Calculations on GeBr4 (space group P-43m) (+4.5% biaxial strain in the (001) plane, other dimensions held) with r²SCAN+D3(BJ) (remark: doubtful) yield a hole mass (harmonic mean over directions) of 2.567 m_e.
With DFT-PBE, we obtain for CuAuTe (space group Cmcm, #63) a density of states within about 0.2 eV of the Fermi level of 0.187 states/eV per atom.
Calculations on Ta6VSiC4 (space group P-6m2) with PET-OMat-S (machine-learned potential) yield a bulk modulus of 239 GPa.
With PET-OMat-S (machine-learned potential), we obtain for RuPd2Co3Si3 (space group Amm2, #38) (sheared by +1.5% between the [001] and [100] axes) an energy relative to the unstrained cell of 0.849 meV/atom and a shear stress of 1.422 GPa.
Calculations on 1T-ZrSe2 (space group P-3m1, #164) with DFT (LDA) yield a volume of 23.4 Å³ per atom.
Calculations on Ti2SiGe (space group Pmmm) with DFT (LDA) yield a density of states within about 0.2 eV of the Fermi level of 0.566 states/eV per atom and a mean Fermi velocity of 3.921 10⁵ m/s.
Calculations on NbCoSi (space group P-62m, #189) (sheared by +1.12% between the [0001] and [1-100] axes) with DFT-r2SCAN yield a density of states within about 0.2 eV of the Fermi level of 0.753 states/eV per atom, an energy relative to the unstrained cell of 0.808 meV/atom and a shear stress of 1.743 GPa.
With DFT-r2SCAN, we obtain for an atomically thin sheet of CuF2 (same cell size and shape as AgF2) a net magnetic moment of 0.33 μB per atom.
With CHGNet 0.3.0 (machine-learned potential), we obtain for 4H-BaSrMn2O6 (+1% isotropic strain within the (0001) plane) (remark: not the ground state) a volume of 13.1 Å³ per atom.
Calculations on an atomically thin sheet of In3Ga3Se4Te2 with DFT (LDA) (remark: doubtful) yield an electron affinity of 4.17 eV.
Experimentally, BN (hexagonal, P63/mmc) has a Young's modulus of 84 GPa (ceramic). Experimentally, BN (zincblende, F-43m) has a shear modulus of 410 GPa (ceramic, resonance ultrasound spectroscopy with micromechanics correction). With vdW-DF-C09, we obtain for BN (space group P-6m2) a shear modulus (Hill average) of 106.9 GPa, a Young's modulus (Hill average) of 261.8 GPa, an elastic constant C11 of 951.4 GPa, an elastic constant C12 of 229.3 GPa and an elastic constant C13 of -0.31 GPa.
Calculations on a sheet of CdTeMoO6 (+3% uniaxial strain in its plane, at right angles to a shortest lattice vector, other dimensions held) with DFT-PBEsol yield an ionization potential of 8.04 eV.
Measurements on SrTiO3 (cubic perovskite, Pm-3m) find a highest zone-centre phonon of 546 cm⁻¹ (earlier experimental reports). Calculations on tetragonal SrTiO3 (space group I4/mcm) with DFT-PBEsol (remark: without LO-TO splitting) yield a highest zone-center phonon frequency of 820 cm⁻¹.
Calculations on AuIn2Sn2 (space group Aea2, #41) with DFT-PBEsol yield a volume of 24.2 Å³ per atom.
Calculations on GaAl3P2As2 (space group Pm, #6) (uniaxial strain ∥ [001]: +2.4%) with DFT-PBEsol (remark: doubtful) yield a mean electronic relative permittivity of 9.738 and a long-wavelength refractive index (mean over directions) of 3.121.
With DFT-r2SCAN, we obtain for Sn2Si4CGe5 (space group P1, #1) (sheared by +1.5% between the [001] and [010] axes) an energy relative to the unstrained cell of 0.838 meV/atom and a shear stress of 0.845 GPa.
With DFT-PBE, we obtain for In4S (space group P-421c, #114) a density of states within about 0.2 eV of the Fermi level of 0.406 states/eV per atom.
With MACE-MPA-0 (machine-learned potential), we obtain for Hf2ZrSnO8 (space group Pmm2, #25) a lowest optical phonon at the zone centre (negative if imaginary) of -84.29 cm⁻¹.
Calculations on Ag3Al5 (space group P4/mmm, #123) (+3% isotropic strain within the (001) plane) with EAM (force field) yield an energy relative to the unstrained cell of 7.577 meV/atom and a mean in-plane stress, positive in tension of 2.118 GPa.
Calculations on GeSi3C4 (space group P3m1, #156) with optB88-vdW yield a volume of 11.1 Å³ per atom.
Calculations on IrNiSi2 (space group Pm, #6) with DFT-PBEsol yield a density of states within about 0.4 eV of the Fermi level of 0.285 states/eV per atom.
Calculations on CsCl-type CoSi with HSEsol yield a largest spin moment on one atom of 1.014 μB.
Calculations on HgCr2S4 (space group Fd-3m) with PET-OMat-S (machine-learned potential) yield a formation energy of -0.58 eV per atom.
Calculations on rock-salt SiC (space group Fm-3m, #225) with non-SCC DFTB (tight binding) yield an energy relative to the P63mc (form 1) structure of 896.9 meV/atom.